Computed values

When a (1 0 0)-oriented CoPd surface in C2/m (d_slab = 8.7 Å) is calculated with DFT (PBE), the calculated bandgap is 0.00 eV. When bulk Pd0.5Co0.5 (alloy) is measured, the band gap is 0 eV (metallic, no gap).
When Sn3GeHf2N8 in Pm is calculated with DFT (PBEsol), the calculated bandgap is 0.69 eV.
When a nanosheet of CrOBr in Pmmn (1L) is calculated with DFT (LDA), the calculated bandgap is 0.36 eV.
When the (010) surface of Ta2O5 in Cmmm (6.5 Å film) is calculated with PBE0@PBE, the calculated bandgap is 4.49 eV. As measured, bulk Ta2O5 (phase not stated) has a band gap of 4.0 eV.
We ran HSE06@PBE on MgCdZn2O4 in P3m1 and found that its calculated bandgap is 1.95 eV.
We ran AM05 on a (0 0 1)-oriented rutile VO2 surface (d_slab = 7.0 Å) and found that its calculated bandgap is 0.00 eV. Measurements on bulk VO2 (monoclinic M1, P21/c) find a band gap of 0.7 eV (approximate, insulating phase below 68 C).
When a nanosheet of beta-GaS (4 monolayers) is calculated with PBE0@PBE, the calculated bandgap is 3.12 eV. Experimentally, GaS (hexagonal layered, P63/mmc) has an optical gap of 3.02 eV (few layers, film, 2 layers, UV-visible absorption spectroscopy).
We ran DFT (PBEsol) on the (010) surface of AgTlTe in Pnma (4.8 Å film) and found that its calculated bandgap is 0.41 eV.